Simulation summary

In experiments on Dy (P63/mmc), the ordered moment is 10 μB (hcp, for Dy, approximate). We ran DFT-r2SCAN on hcp Dy (P63/mmc) (remark: 4f moments left out) and found that its spin magnetic moment of Dy is 0.35 Bohr magnetons.
Experimentally, YCu (Pm-3m) has a formation enthalpy of -39 kJ/mol. We ran MS2 on CsCl-type YCu and found that its formation energy is -0.2 eV per atom.
As measured, Fe4O5 (Cmcm) has a volume of 9.94 Å³/atom (diffraction). We ran r²SCAN0 on Fe₄O₅ (Cmcm) and found that its cell volume per atom is 10 Å³ per atom.
When LaIr₃ (R-3m) is calculated with HSEsol, the formation energy is -0.6 eV per atom.
When CeO2 (Fm-3m) is measured, the smallest direct gap is 3.37 eV (fluorite, powder, diffuse reflectance). When ceria (cerium(IV) oxide) (Fm-3m) (on the r2SCAN structure) is calculated with mTASK, the calculated lowest direct bandgap is 2.62 eV.
When PrAlO3 (R-3c) is calculated with r²SCAN+rVV10, the formation energy is -3.6 eV per atom.
In experiments on CaIrO3 (Cmcm), the volume is 11.31 Å³/atom (293 K, diffraction). When post-perovskite calcium iridate is calculated with PBE0, the cell volume per atom is 11 Å³ per atom.
When L21 Pd₂TiIn is calculated with SCAN, the magnetic moment per atom is 0.0 μB per atom.
When InF3 (R-3c) is measured, the cohesive energy is 4.31 eV per atom (heats of formation). When indium(III) fluoride (R-3c) (on the r2SCAN structure) is calculated with AFQMC, the energy required to separate the solid into free neutral atoms is 4.04 eV per atom.
Experimentally, Ni3S4 (Fd-3m) has a formation enthalpy of -301.2 kJ/mol (298 K). We ran PET-OMATPES (a learned potential that was trained on r²SCAN), at its own relaxed structure and not DFT's on spinel trinickel tetrasulfide and found that its formation energy is -0.5 eV per atom.
Measurements on PrH2 (Fm-3m) find a volume of 13.99 Å³/atom (diffraction). We ran r²SCAN+D3 on praseodymium dihydride (Fm-3m) and found that its cell volume per atom is 14 Å³ per atom.
In the lab, MgF2 (P42/mnm) shows a highest zone-centre phonon of 511.2 cm⁻¹ (rutile, single crystal, 300 K, Raman spectroscopy). We ran revTPSS on rutile MgF2 (P42/mnm) (remark: without LO-TO splitting) and found that its highest optical phonon frequency at Γ is 501 cm⁻¹.
When skutterudite CeRu₄Sb₁₂ is calculated with r²SCANh, the spin magnetic moment of Ce is 1.05 Bohr magnetons.
When wolframite-type manganese molybdate is calculated with revPBE, the high-frequency relative permittivity is 9.67.
In experiments on BiMn2O5 (Pbam), the volume is 11.59 Å³/atom (diffraction). When mullite-type BiMn₂O₅ is calculated with r²SCAN0, the cell volume per atom is 11 Å³ per atom.
When orthorhombic cesium lead tribromide (Pnma) is calculated with vdW-DF-cx, the formation energy is -1.3 eV per atom.
As measured, Re3B (Cmcm) has a volume of 12.21 Å³/atom (diffraction). We ran MS2 on Re3B (Cmcm) and found that its cell volume per atom is 12 Å³ per atom.
When Li3NiCoMnO6 (C2) is calculated with PBE0 (remark: the highest of several in any direction), the zone-center LO phonon frequency is 717 cm⁻¹.
Experimentally, CoP3 (Im-3) has a volume of 14.33 Å³/atom (diffraction). When skutterudite cobalt triphosphide is calculated with DFT-PBE, the cell volume per atom is 14 Å³ per atom.
When Zr2SnC MAX phase (P63/mmc) is calculated with HSEsol, the elastic stiffness coefficient c33 is 256 GPa, the elastic stiffness coefficient c44 is 105 GPa and the elastic stiffness coefficient c66 is 94.5 GPa.
In experiments on BP (F-43m), the smallest direct gap is 4.25 eV (film, photo- and electroreflectance). We ran DFT-HSE06 on c-boron phosphide and found that its calculated lowest direct bandgap is 4.35 eV.
When CaC2-type LuC2 (I4/mmm) is calculated with DFT-r2SCAN, the cell volume per atom is 13 Å³ per atom.
We ran DFT-r2SCAN on AuCd-type MoPt and found that its energy required to separate the solid into free neutral atoms is 5.98 eV per atom.
In the lab, ScNi2 (Fd-3m) shows a volume of 13.72 Å³/atom (diffraction). We ran HSEsol on ScNi₂ (Fd-3m) and found that its cell volume per atom is 13 Å³ per atom.